Calculated properties

| formula | space group | system | experiment | method | remark | result |
|---|---|---|---|---|---|---|
| HfZrVGeO8 | I-4 | - | - | MACE-MPA-0 (machine-learned potential) | - | lowest optical phonon at the zone centre (negative if imaginary) 69.18 cm⁻¹ |
| zinc-blende GaP | F$\bar{4}$3m, No. 216 | - | band gap = 2.26 eV (approximate) | LDA | - | calculated band gap 1.43 eV |
| Li4CuCoO4 | P2/m | -0.5% biaxial strain in the (001) plane | - | PBE | - | net moment 0.20 μB per atom |
| Co$_3$NiSi$_8$ | Cmmm, No. 65 | (001) in-plane biaxial strain of +0.8% | - | PET-MAD-S 1.6 (machine-learned potential) | - | energy relative to the unstrained cell 1.450 meV/atom; mean in-plane stress, positive in tension 2.270 GPa |
| MgF2 | Pa-3 | at 10 GPa | - | r2SCAN | doubtful | hole mass (harmonic mean over directions) 2.834 m_e |
| GaAl$_2$As$_3$ | Cm, No. 8 | ordered, space group Cm, 44% unlike pairs | - | r2SCAN | - | energy relative to the Cm order with 39% unlike pairs 0.243 meV/atom |
| wurtzite CdTe | P63mc | +0.5% uniaxial strain along [1-100] | unstrained CdTe (F-43m): volume = 34.01 Å³/atom (diffraction) | LDA | - | volume 33.6 Å³ per atom |
| Ca$_3$Ga | Fm$\bar{3}$m, No. 225 | - | - | BLYP | - | volume 31.4 Å³ per atom |
| Mg$_2$TiSiO$_6$ | R3, No. 146 | uniaxially strained by -1.2% along [0001] | - | rigid-ion Morse (force field) | - | volume 9.8 Å³ per atom |
| NiCu$_2$Zn | P4/mmm, No. 123 | uniaxially strained by +1.5% along [001] | unstrained NiCu2Zn (P4/mmm): volume = 12.01 Å³/atom (diffraction) | PBEsol | - | volume 11.5 Å³ per atom |
| AgAl | P$\bar{6}$m2, No. 187 | (0001) in-plane biaxial strain of +1.6% | unstrained AgAl (R-3m): volume = 17.18 Å³/atom (diffraction) | EAM (force field) | doubtful: it relaxed to a cell whose proportions differ from the given one's by over 8% | volume 17.2 Å³ per atom |
| KAu$_5$ | P6/mmm, No. 191 | - | a = 5.663, c = 4.483 Å (diffraction) | PBEsol | - | lattice constant a 5.677 Å; density 13.64 g/cm³; mean distance to the nearest neighbour 2.855 Å |
| GeBiSb3Te7 | P3m1 | - | - | HSE06@PBE | doubtful: the step to a band edge, which was taken from another method's bands, may not hold here | calculated smallest direct gap 0.354 eV |
| matlockite-type BaFCl | P4/nmm | - | - | PBEsol | - | hole mass (harmonic mean over directions) 1.408 m_e |
| NiAs-type NiS | - | - | - | PET-OMat-S (machine-learned potential) | - | lowest optical phonon at the zone centre (negative if imaginary) 99.97 cm⁻¹ |
| ZrSi$_4$C$_5$ | R3m, No. 160 | - | - | r2SCAN | - | volume 11.5 Å³ per atom |
| Ba$_3$O$_2$Se | I4/mmm, No. 139 | - | - | PBEsol | - | lowest optical phonon at the zone centre (negative if imaginary) -124.8 cm⁻¹ |
| orthorhombic La$_2$TiO$_5$ | - | (001) in-plane biaxial strain of +2% | - | PBE | - | calculated band gap 3.46 eV |
| GeSi$_3$ | C2/m, No. 12 | at 4 GPa | - | Tersoff (force field) | - | lowest optical phonon at the zone centre (negative if imaginary) 141.7 cm⁻¹ |
| BaSrAsI | R3m, No. 160 | - | - | PBE | without LO-TO splitting | top optical phonon 145 cm⁻¹ |
| Cr3Si-type Nb$_3$Si | - | at 8 GPa | - | PW91 | - | density of states within about 0.2 eV of the Fermi level 1.266 states/eV per atom |
| LiPb$_2$C$_4$ | Amm2, No. 38 | - | - | PBE | - | density 5.147 g/cm³; mean distance to the nearest neighbour 1.847 Å; lattice constant a 3.388 Å; lattice constant b 5.325 Å; lattice constant c 16.79 Å; mean distance from the Pb site to its 4 nearest neighbours 3.025 Å |
| FeS$_2$ | Pnnm, No. 58 | same cell size and shape as FeSe$_2$ | - | HSE03 | - | calculated band gap 2.04 eV |
| Hf3ZrO8 | P-42m | -3% uniaxial strain along [001] | - | r2SCAN | without LO-TO splitting | top optical phonon 726 cm⁻¹ |